{"formula": "Sr4Sb2Se", "sg": "I4/mmm, No. 139", "xc": "vdW-DF2", "average volume per atom [Å³/atom]": 41.6}
{"formula": "PdPt3Ge8", "sg": "Pm-3m, No. 221", "xc": "TM", "average volume per atom [Å³/atom]": 17.8}
{"formula": "LuAgO2", "sg": "P6_3/mmc, No. 194", "xc": "BEEF-vdW", "average volume per atom [Å³/atom]": 16.4}
{"formula": "PbCd3S3Se", "sg": "R3m", "case": "at 4 GPa", "xc": "N12", "average volume per atom [Å³/atom]": 26.0}
{"formula": "Ca3In2O6", "sg": "I4/mmm, No. 139", "xc": "LAK", "average volume per atom [Å³/atom]": 14.9}
{"formula": "C5H5NO3S", "sg": "P21/c", "case": "at 1.5 GPa", "xc": "rVV10", "average volume per atom [Å³/atom]": 9.1, "measured": "C5H5NO3S (P21/c) at ambient pressure: volume = 10.26 Å³/atom (298 K, diffraction)"}
{"formula": "Mo3Se4Te2", "sg": "P-6m2, No. 187", "xc": "r2SCAN+D3(BJ)", "average volume per atom [Å³/atom]": 22.7}
{"formula": "In3AlSb4", "sg": "Amm2, No. 38", "xc": "r²SCAN", "average volume per atom [Å³/atom]": 33.7}
{"formula": "TiMnIrRu", "sg": "P-43m, No. 215", "xc": "PBEsol", "average volume per atom [Å³/atom]": 13.8}
{"formula": "NbCu3Al", "sg": "Cmcm, No. 63", "case": "+1.5% uniaxial strain along [001]", "xc": "PBEsol", "average volume per atom [Å³/atom]": 13.3}
{"formula": "orthorhombic inverse perovskite Ca3SiO", "sg": "Pnma, No. 62", "case": "at 4.5 GPa", "xc": "PBEsol", "average volume per atom [Å³/atom]": 19.1, "measured": "Ca3SiO (Pnma) at ambient pressure: volume = 20.98 Å³/atom (diffraction)"}
{"formula": "Nb5TiC3N3", "sg": "P3m1, No. 156", "xc": "PET-OMat-S (machine-learned potential)", "average volume per atom [Å³/atom]": 11.3}
{"formula": "InAl2Sb3", "sg": "Imm2", "xc": "LDA", "average volume per atom [Å³/atom]": 30.0}
{"formula": "Pd8Sn3", "sg": "C2/m", "xc": "SevenNet-0 (machine-learned potential)", "remark": "doubtful: it relaxed to a cell whose proportions differ from the given one's by over 8%", "average volume per atom [Å³/atom]": 16.8}
{"formula": "FeIn2SnO6", "sg": "R-3, No. 148", "case": "no spin", "xc": "BEEF-vdW", "average volume per atom [Å³/atom]": 12.1}
{"formula": "In5AlGa2PAs7", "sg": "Pm, No. 6", "xc": "PET-MAD-S 1.6 (machine-learned potential)", "average volume per atom [Å³/atom]": 25.9}
{"formula": "TaPt2Ni", "sg": "I4/mmm, No. 139", "case": "+1% uniaxial strain along [001]", "xc": "BEEF-vdW", "average volume per atom [Å³/atom]": 15.0}
{"formula": "Fe5Pt4Co", "sg": "P4/mmm, No. 123", "xc": "EAM (force field)", "average volume per atom [Å³/atom]": 12.5}
{"formula": "Ge3Si2C", "sg": "P3m1, No. 156", "case": "-1% biaxial strain in the (10-10) plane", "xc": "r²SCAN", "average volume per atom [Å³/atom]": 17.9}
{"formula": "Si7C", "sg": "Pm, No. 6", "case": "+3% biaxial strain in the (100) plane", "xc": "r²SCAN", "average volume per atom [Å³/atom]": 18.2}
{"formula": "Ta2PdS6", "sg": "C2/m", "case": "+2% biaxial strain in the (100) plane", "xc": "rVV10", "average volume per atom [Å³/atom]": 20.6, "measured": "unstrained Ta2PdS6 (C2/m): volume = 19.25 Å³/atom (diffraction)"}
{"formula": "CeIr3", "sg": "R-3m", "case": "+0.8% uniaxial strain along [11-20]", "xc": "BEEF-vdW", "average volume per atom [Å³/atom]": 18.3, "measured": "unstrained CeIr3 (R-3m): volume = 17.65 Å³/atom (diffraction)"}
{"formula": "C7F5N", "sg": "Pc", "xc": "r2SCAN+rVV10", "average volume per atom [Å³/atom]": 12.2, "measured": "C7F5N (Cmce): volume = 12.91 Å³/atom (180 K, diffraction)"}
{"formula": "ZrSn3S7Te", "sg": "P3m1, No. 156", "case": "-0.8% uniaxial strain along [1-100]", "xc": "rev-vdW-DF2", "average volume per atom [Å³/atom]": 23.9}